Hg2ZnTe3 (P1), Sb substituting for Te (site 3 of 6), 1 in 12 by DFT (PBE) (remark: doubtful: it includes the strain energy of another functional's geometry) → ΔE_sub 1.07 eV
Hf2ZrS6, neutral S monovacancy (VS) (next to 3 Hf) in a sheet, periodic cell with 27 atoms by DFT (PBE) → calculated maximum gap around the Fermi energy 1.500 eV, calculated highest occupied to lowest unoccupied eigenvalue gap 0.000 eV
CaZn2As2 (P-3m1), (10-11) surface, 9.7 Å film by HSE06@PBE → conduction band minimum below the vacuum level 3.58 eV
ScAlO3 (R3c), (11-20) slab, slab thickness = 5.1 Å by RPBE (remark: doubtful: it includes the strain energy of another functional's geometry) → E_surf 1.06 J/m²
Y2Si2O7 (P21/m), Al substituting for Si (site 2 of 2), 1 in 8 by DFT (PBEsol) → calculated maximum gap around the Fermi energy 5.188 eV, calculated highest occupied to lowest unoccupied eigenvalue gap 0.000 eV
ordered Mg0.25Zn0.75O (P-43m), Cu substitutional on Zn (CuZn), 16.7% Cu-doped by DFT (PBE) → a-axis length 4.609 Å, average distance from the dopant site to its 4 nearest neighbors 2.008 Å, atomic volume change ΔΩ/Ω_0 -0.390 %
α-quartz SiO2 (P3_121), (10-10) slab, slab thickness = 10.0 Å by LAK → calculated energy band gap 4.52 eV [observed: bulk SiO2 (P3221): optical gap 9.65 eV (low-loss EELS onset)]
InGaAl2As2Sb2 (Pm) by PET-OMat-S+D3(BJ) (machine-learned potential) → polycrystalline shear modulus in the Voigt-Reuss-Hill approximation 27.05 GPa, E_Hill 69.45 GPa, maximum zone-centre phonon frequency ω_max of the modelled cell 348.0 cm-1, mixing energy relative to InAlAsSb and GaAlAsSb in the Pm structure 30.55 meV per atom, Poisson's ratio from the Hill-averaged bulk and shear moduli 0.283, Vickers hardness predicted by an empirical model 4.085 GPa
ε-MoO3 by r2SCAN+rVV10 → a-axis length 3.906 Å, b lattice parameter 3.677 Å, c 7.077 Å, density 4.839 g/cm3, nearest-neighbor distance averaged over all atoms 1.755 Å, β (conventional cell) 103.6 degrees [observed: a = 3.954, b = 3.687, c = 7.095 Å (on the paper's own axes); MoO3 (molybdite, orthorhombic, Pnma): density 4.692 g/cm³ (294 K)]
zinc-blende AlP (F-43m) by DFT (r2SCAN) → a-axis length 5.472 Å, density 2.349 g/cm3, nearest-neighbor distance averaged over all atoms 2.370 Å, minimum nearest-neighbour distance 2.370 Å [observed: a = 5.45 Å (300 K), density 2.42 g/cm³ (zincblende, 298 K)]
Ga8Te3Se3S2 (Pm) by DFT (LDA) → calculated maximum gap around the Fermi energy 0.422 eV, calculated highest occupied to lowest unoccupied eigenvalue gap 0.422 eV
CoNiCu (Imm2), (110) surface, 10.1 Å film by revPBE → average DOS within approximately ±0.2 eV of the Fermi level 1.073 states/eV per atom, electron spin polarization in an energy window around E_F -72.70 %, maximum site-projected spin moment 1.819 μ_B
BaZn2 (Imma), K substitutional on Ba (KBa), substitution level 1/8 by DFT (PBE) → a-axis length 4.515 Å, b lattice parameter 7.789 Å, c 9.864 Å, average distance from the dopant site to its 18 nearest neighbors 3.883 Å, atomic volume change ΔΩ/Ω_0 0.544 %
Sb4S3Te3 (C2/m) by DFT (PBE) → calculated energy band gap 0.20 eV
InGaPSb (R3m), (11-20) surface, 8.5 Å film by PBE+D3 → ionization potential (IP) 4.89 eV
MgZnO2 (P4/mmm) by DFT (PBE) → density 5.100 g/cm3, nearest-neighbor distance averaged over all atoms 2.144 Å, mean separation ⟨d⟩ between magnesium and its 6 closest neighbors 2.148 Å, mean separation ⟨d⟩ between zinc and its 6 closest neighbors 2.148 Å
MnHfO3 (R3c), Sb substitutional on Mn (SbMn), substitution level 1/8 by vdW-DF-cx (remark: doubtful: the moment doesn't fit the electron count, so bands are partly filled on this k-mesh) → net magnetic moment of the simulation cell (spin only) 4.668 μ_B, maximum site-projected spin moment 4.363 μ_B
Pb4SSe2Te (Cm), sheet, 1 layer by rev-vdW-DF2 → calculated smallest direct gap 1.199 eV
HfTi3S8 (P-3m1) by DFT (PBE) → calculated energy band gap 0.00 eV
zinc-blende GaSb (F-43m), (110) surface, 6.6 Å film by hybrid DFT (HSE06) → ionization potential (IP) 4.98 eV [observed: ionisation energy 4.91 eV ((110) face)]
GaS, neutral S-on-Ga antisite in a sheet, 36-atom cell by DFT (PBE) → vertical height h between the lowest and highest atoms 5.310 Å, mean outward relaxation of the nearest neighbours around the defect 0.157 Å, maximum host-atom displacement 0.609 Å
AlN (F-43m), (110) surface, 6.2 Å film by SCAN → calculated energy band gap 2.87 eV [observed: bulk AlN (zincblende, F-43m): band gap 5.34 eV]
HfTa4C5 (R-3m) by DFT (PBEsol) → a-axis length 3.163 Å, c 38.67 Å
A-type Y2O3 (P-3m1), (0001) slab, slab thickness = 17.7 Å by DFT (PBE) → E_surf 0.71 J/m² [observed: Y2O3 (cubic, Ia-3): mean surface energy 1.66 J/m² (surface enthalpy)]
ferroelectric LiNbO3 (R3c), (11-20) surface, 5.1 Å film by WC → conduction band minimum below the vacuum level 2.74 eV [observed: LiNbO3 (R3c): electron affinity 1.5 eV]
α-YAl3, neutral Al monovacancy (VAl), Al-rich limit, 24-atom supercell by DFT (PBEsol) → ΔE_f 1.71 eV
ordered Hg0.75Zn0.25Se0.5Te0.5 (P1), neutral Hg monovacancy (VHg) (next to 1 Se and 3 Te), periodic cell with 32 atoms by DFT (r2SCAN) → mean outward relaxation of the nearest neighbours around the defect -0.327 Å, maximum host-atom displacement 0.399 Å
Cu3Si (I4/mmm) by PET-MAD-S 1.6 (machine-learned potential) → E_form -0.04 eV per atom [observed: Cu3Si (phase not stated): formation enthalpy -13.6 kJ/mol]
ordered Ge0.5Si0.5O2 (P2/c), (001) slab, slab thickness = 4.7 Å by DFT (PBEsol) → ionization potential (IP) 7.58 eV
In2GaN3 (P3m1), neutral In on the Ga site (InGa) (site 2 of 2), periodic cell with 36 atoms by DFT (PBEsol) → mean outward relaxation of the nearest neighbours around the defect 0.158 Å, maximum host-atom displacement 0.164 Å
Ge2CO2 (I-4m2), freestanding sheet, thickness of 2 layers by PBE+D3(BJ) → electron effective mass 0.31 mₑ
IrCu7 (P4/mmm), neutral Ir monovacancy (VIr), Cu-rich limit, 32-atom supercell by PET-OMAD-S (machine-learned potential) → ΔE_f 1.17 eV